DFT results

| Crystal | Symmetry | Case | Theory | Remark | V/N [Å³/atom] | lab value |
|---|---|---|---|---|---|---|
| K4H2SeSI2 | Pm, #6 | - | DFT (LDA) | - | 28.4 | - |
| Au2Sr4N | I4/mmm, #139 | - | DFT (r2SCAN) | - | 29.5 | - |
| AlAu4Mg3 | P4/mmm, #123 | - | optB86b-vdW | - | 17.2 | - |
| InZn3AgTe5 | P1, #1 | - | DFT (r2SCAN) | - | 30.7 | - |
| CuAgLa2Si2 | P-6m2, #187 | - | PET-OMat-S (machine-learned potential) | - | 22.6 | - |
| Ag2ZnSiO4 | Pc | -3% biaxial strain in the (001) plane | hybrid DFT (HSE06) | - | 12.9 | unstrained Ag2ZnSiO4 (Pc): volume = 12.98 Å³/atom (diffraction) |
| CuMoHf | P4/nmm, #129 | - | DFT-PBEsol | - | 15.8 | - |
| CsNaTe | F-43m, #216 | - | SevenNet-0 (machine-learned potential) | - | 47.6 | - |
| GeSi2 | P-3m1, #164 | (0001) in-plane biaxial strain of -3% | PET-OMat-S (machine-learned potential) | - | 20.4 | - |
| SnGe | R-3m | - | GFN1-xTB (tight binding) | - | 28.6 | - |
| MgZnO2 | I41/amd | - | rigid-ion Morse (force field) | - | 9.3 | - |
| YC2 | Cmmm, #65 | - | BEEF-vdW | doubtful: the cells may differ in a second way, such as a distortion that only some of them made, so their differences needn't come from the stated change | 11.1 | YC2 (I4/mmm): volume = 13.95 Å³/atom (diffraction) |
| Pb2SnBr6 | R-3m | at 2 GPa | DFT (LDA) | - | 29.8 | - |
| MnNb3Ta2 | R-3m, #166 | - | HSEsol | - | 16.8 | - |
| Cd2GeS4 | I-4, #82 | - | hybrid DFT (HSE06) | - | 24.3 | - |
| Rb2Ag2TiSe4 | C222 | - | optB88-vdW | - | 29.4 | - |
| ZnHOF | R3m, #160 | space group Cm before optimization | DFT (r2SCAN) | - | 10.1 | ZnHOF (Pnma): volume = 9.38 Å³/atom (diffraction) |
| PbZn2Te3 | Imm2 | - | hybrid DFT (HSE06) | - | 34.3 | - |
| Cu3Ta | Fm-3m, #225 | - | rSCAN | - | 13.0 | - |
| Sc6As2PSe3 | C2/m | -1.2% uniaxial strain along [100] | DFT (LDA) | - | 18.7 | - |
| WMoNaK3O8 | P3m1, #156 | - | DFT-PBEsol | - | 17.1 | - |
| Pd5Co | P4/mmm | - | DFT-PBEsol | not the ground state | 14.0 | - |
| Mg2Pd3Ga | P-3m1 | - | PBEsol+SOC | - | 15.0 | - |
| alpha-PtO2 | P63mc, #186 | (0001) in-plane biaxial strain of -2% | PET-OMat-S+D3(BJ) (machine-learned potential) | - | 11.8 | - |
| AuMo7 | P4/mmm, #123 | - | PET-OMAD-S (machine-learned potential) | - | 15.5 | - |
| Sn2Pb2Se2STe | Cm, #8 | - | r2SCAN+rVV10 | - | 28.5 | - |
| Al2CuPt | Cmme, #67 | - | DFT (r2SCAN) | - | 13.7 | - |
| In2AlGaP2Sb2 | Cm | -2.4% biaxial strain in the (010) plane | hybrid DFT (HSE06) | - | 26.3 | - |
| Rh2LaAsP | I4mm, #107 | - | DFT (r2SCAN) | - | 18.4 | - |
| zincblende SiGe | F-43m, #216 | +0.5% axial strain in the [110] direction | Tersoff (force field) | - | 21.3 | - |
| IrTiGeSi | P4mm, #99 | - | SG4 | - | 14.2 | - |
| wurtzite BeO | P63mc | +1.2% uniaxial strain along [1-100] | Tersoff (force field) | - | 7.5 | unstrained BeO (P63mc): volume = 6.90 Å³/atom (diffraction) |